Simulation summary

crystal & symmetry & case & functional & remark & volume [Å³ per atom] & experiment \\
\hline
W$_{5}$MoN$_{6}$ & P$\bar{6}$m2, No. 187 & - & DFT (LDA) & - & 9.9 & - \\
t-Se & - & - & DFT-PBEsol & doubtful: it relaxed to a cell whose proportions differ from the given one's by over 8% & 24.0 & volume = 27.26 Å³/atom (diffraction) \\
MgTi$_{2}$P$_{2}$O$_{10}$ & P2$_{1}$/c, No. 14 & - & DFT-PBEsol & - & 11.6 & - \\
PbFCl-type SrFBr & - & -3% uniaxial strain along [110] & DFT-PBE & - & 22.8 & - \\